Within PET-OMat-S (machine-learned potential), WNi (P4/mmm) is found to have a lowest q = 0 optical phonon frequency ν_opt (minus sign if imaginary) of 165.4 cm-1. Within PET-OMat-S (machine-learned potential), NaCuVN2 (P-4m2) is found to have a lowest q = 0 optical phonon frequency ν_opt (minus sign if imaginary) of 93.90 cm-1. O3W (No. 221) (biaxial ε∥ = -1.5%, (001) plane) was studied in PBEsol, where its lowest q = 0 optical phonon frequency ν_opt (minus sign if imaginary) equals -317.7 cm-1. Within PBEsol, 2H-AlCuO2 (biaxial ε∥ = -3.6%, (0001) plane) is found to have a lowest q = 0 optical phonon frequency ν_opt (minus sign if imaginary) of 75.26 cm-1. Cd2HgSeTe2 (No. 119) was studied in PBEsol, where its lowest q = 0 optical phonon frequency ν_opt (minus sign if imaginary) equals 24.64 cm-1. Within PBE, In2GaAl3Sb6 (P3m1) is found to have a lowest q = 0 optical phonon frequency ν_opt (minus sign if imaginary) of 24.75 cm-1. Within PET-OMat-S (machine-learned potential), Mn3PtRu2Sb3 (No. 156) is found to have a lowest q = 0 optical phonon frequency ν_opt (minus sign if imaginary) of 27.91 cm-1. Within PBEsol, F3Lu (No. 164) (12 GPa) is found to have a lowest q = 0 optical phonon frequency ν_opt (minus sign if imaginary) of 145.3 cm-1, a direction-averaged optical dielectric constant of 2.484, a zero-frequency electronic refractive index (directional average) of 1.576 and a ne − no of 0.013. When F3Lu (Pnma) at ambient pressure is measured, the electronic permittivity is 2.453 (along c, 295 K, polarized infrared reflectance) and the refractive index is 1.525 (at 589 nm). Co5NiTa2Ti2 (No. 99) was studied in PET-OMat-S (machine-learned potential), where its lowest q = 0 optical phonon frequency ν_opt (minus sign if imaginary) equals 54.40 cm-1. ordered Sn0.5Si0.5O2 (No. 18) was studied in rigid-ion Morse (force field), where its lowest q = 0 optical phonon frequency ν_opt (minus sign if imaginary) equals -152.1 cm-1. O6SnSr2Zr (No. 87) was studied in PBEsol, where its lowest q = 0 optical phonon frequency ν_opt (minus sign if imaginary) equals -79.51 cm-1, its direction-averaged optical dielectric constant equals 4.365, its zero-frequency electronic refractive index (directional average) equals 2.089 and its ne − no equals 0.032. Within PBEsol, ordered In0.5Ga0.5As (No. 156) (biaxial ε∥ = -1.5%, (0001) plane) is found to have a lowest q = 0 optical phonon frequency ν_opt (minus sign if imaginary) of 41.80 cm-1. Cd6S2SeTe3 (No. 157) was studied in Stillinger-Weber (force field), where its lowest q = 0 optical phonon frequency ν_opt (minus sign if imaginary) equals 68.35 cm-1. An isolated sheet of BiSbSe3 (biaxial in-plane strain ε = +4%) was studied in MACE-MPA-0 (machine-learned potential), where its lowest q = 0 optical phonon frequency ν_opt (minus sign if imaginary) equals 42.43 cm-1. BiMg (No. 187) (biaxial ε∥ = -2%, (0001) plane) was studied in PBEsol, where its lowest q = 0 optical phonon frequency ν_opt (minus sign if imaginary) equals 106.4 cm-1. C3SiV4 (No. 194) was studied in PBEsol, where its lowest q = 0 optical phonon frequency ν_opt (minus sign if imaginary) equals 76.63 cm-1.